Calculated properties

| crystal | space group | system | lab value | functional | remark | result |
|---|---|---|---|---|---|---|
| MoCr4Ga | F-43m | - | - | r2SCAN+rVV10 | - | near-Fermi-level density of states (DOS, window half-width ≈ 0.2 eV) 0.559 states/eV per atom |
| Sc2Gd2O | P4/mmm, tetragonal | at a pressure of 8 GPa | - | PBEsol+SOC | - | near-Fermi-level density of states (DOS, window half-width ≈ 0.2 eV) 0.893 states/eV per atom; largest on-site spin moment 6.782 Bohr magnetons; magnitude of the largest atomic orbital magnetic moment 0.042 Bohr magnetons |
| AlSb | Cm | - | - | PBEsol+D3(BJ) | doubtful | near-Fermi-level density of states (DOS, window half-width ≈ 0.2 eV) 0.311 states/eV per atom |
| Ta2TiGe | Cmcm | - | - | WC | - | near-Fermi-level density of states (DOS, window half-width ≈ 0.2 eV) 0.734 states/eV per atom |
| W | Fm-3m | - | - | PBEsol+SOC | - | near-Fermi-level density of states (DOS, window half-width ≈ 0.2 eV) 0.985 states/eV per atom; average Fermi velocity 4.823 10⁵ m/s |
| Pb3Sn | Pmmn, orthorhombic | - | - | DFT-r2SCAN | - | near-Fermi-level density of states (DOS, window half-width ≈ 0.2 eV) 0.215 states/eV per atom |
| Co3Si | P63/mmc, hexagonal | +3% [1-100] uniaxial strain | - | DFT-HSE06 | - | near-Fermi-level density of states (DOS, window half-width ≈ 0.2 eV) 0.484 states/eV per atom; strain energy Es 10.70 meV atom⁻¹; uniaxial stress (tension positive) 11.17 GPa |
| Ni4Mo | I4/m, tetragonal | ε_biax = +1% in the (110) plane | - | DFT (LDA) | - | near-Fermi-level density of states (DOS, window half-width ≈ 0.2 eV) 1.052 states/eV per atom |
| Ir7Hg | Fm-3m | - | - | DFT-HSE06 | doubtful | near-Fermi-level density of states (DOS, window half-width ≈ 0.2 eV) 0.543 states/eV per atom |
| Co5Ti | F-43m, cubic | ε_biax = +2.25% in the (001) plane | - | DFT-r2SCAN | doubtful | near-Fermi-level density of states (DOS, window half-width ≈ 0.2 eV) 1.049 states/eV per atom; spin polarization near EF -54.67 %; largest on-site spin moment 1.935 Bohr magnetons; atomic orbital magnetic moment (most magnetic element) 0.072 Bohr magnetons; strain energy Es 7.906 meV atom⁻¹; average in-plane normal stress (+ tensile, − compressive) 4.442 GPa |
| MnCo4Al2Cd | Pmmm | - | - | PBEsol+SOC | - | near-Fermi-level density of states (DOS, window half-width ≈ 0.2 eV) 0.674 states/eV per atom; largest on-site spin moment 2.774 Bohr magnetons; magnitude of the largest atomic orbital magnetic moment 0.022 Bohr magnetons |
| Al4Cu2PtCo | P4mm, tetragonal | - | - | HSE03 | - | near-Fermi-level density of states (DOS, window half-width ≈ 0.2 eV) 0.250 states/eV per atom; spin polarization near EF -19.00 %; largest on-site spin moment 1.280 Bohr magnetons |
| Mg2LaAs2 | P-3m1 | +4.5% biaxial strain in the (0001) plane | - | DFT-PBEsol | - | near-Fermi-level density of states (DOS, window half-width ≈ 0.2 eV) 0.457 states/eV per atom; average in-plane normal stress (+ tensile, − compressive) 4.177 GPa |
| GaRu2Sc3 | P4/mmm, tetragonal | under biaxial strain of +2% in the (001) plane, other dimensions fixed | - | r2SCAN+D3(BJ)-ATM | - | near-Fermi-level density of states (DOS, window half-width ≈ 0.2 eV) 0.462 states/eV per atom; strain energy Es 12.29 meV atom⁻¹; average in-plane normal stress (+ tensile, − compressive) 5.514 GPa |
| gray As | R-3m | at 0.5 GPa | - | TM | - | near-Fermi-level density of states (DOS, window half-width ≈ 0.2 eV) 0.087 states/eV per atom |
| NiO2 (nickel dioxide) | Fm-3m, cubic | - | - | r2SCAN+rVV10 | - | near-Fermi-level density of states (DOS, window half-width ≈ 0.2 eV) 0.739 states/eV per atom; average Fermi velocity 2.753 10⁵ m/s; energy relative to the P-3m1 phase 584.0 meV atom⁻¹ |
| CdAg4La5 | P4/mmm, tetragonal | ε_biax = -1% in the (001) plane | - | v2-sregTM | - | near-Fermi-level density of states (DOS, window half-width ≈ 0.2 eV) 1.196 states/eV per atom |
| Al4AuCaGe2 | R-3m, rhombohedral | - | - | DFT-r2SCAN | - | near-Fermi-level density of states (DOS, window half-width ≈ 0.2 eV) 0.158 states/eV per atom |
| Ti2Mo5Co | Pmmm | +2% uniaxial strain along [100] | - | DFT-r2SCAN | - | near-Fermi-level density of states (DOS, window half-width ≈ 0.2 eV) 0.704 states/eV per atom; spin polarization near EF 16.44 %; largest on-site spin moment 1.542 Bohr magnetons; strain energy Es 4.884 meV atom⁻¹; uniaxial stress (tension positive) 5.226 GPa |
| Li2IrAl | I4/mmm, tetragonal | - | - | LAK | doubtful | near-Fermi-level density of states (DOS, window half-width ≈ 0.2 eV) 0.413 states/eV per atom; average Fermi velocity 6.469 10⁵ m/s |
| MnTe2 (manganese ditelluride) | Cmce, orthorhombic | ε_biax = -1.6% in the (001) plane | unstrained MnTe2 (pyrite, Pa-3): ordered moment 5 μB (for Mn) | r2SCAN+rVV10 | - | near-Fermi-level density of states (DOS, window half-width ≈ 0.2 eV) 0.431 states/eV per atom; spin polarization near EF 65.10 %; largest on-site spin moment 3.630 Bohr magnetons; strain energy Es 2.750 meV atom⁻¹; average in-plane normal stress (+ tensile, − compressive) -0.771 GPa |
| Ta6Mo | I4/mmm | -3% biaxial strain in the (110) plane | - | DFT-r2SCAN | - | near-Fermi-level density of states (DOS, window half-width ≈ 0.2 eV) 1.110 states/eV per atom; strain energy Es 30.01 meV atom⁻¹; average in-plane normal stress (+ tensile, − compressive) -9.430 GPa |
| SnMn3 | P63/mmc, hexagonal | - | ordered moment 3 μB (for Mn, by neutron diffraction) | DFT (LDA) | - | near-Fermi-level density of states (DOS, window half-width ≈ 0.2 eV) 1.513 states/eV per atom; spin polarization near EF 57.97 %; largest on-site spin moment 1.401 Bohr magnetons |
| NiAs-type molybdenum mononitride | - | +1.8% [11-20]/[1-100] shear strain | - | DFT-r2SCAN | - | near-Fermi-level density of states (DOS, window half-width ≈ 0.2 eV) 0.455 states/eV per atom; average Fermi velocity 7.136 10⁵ m/s; strain energy Es 1.774 meV atom⁻¹; τ_shear 3.271 GPa |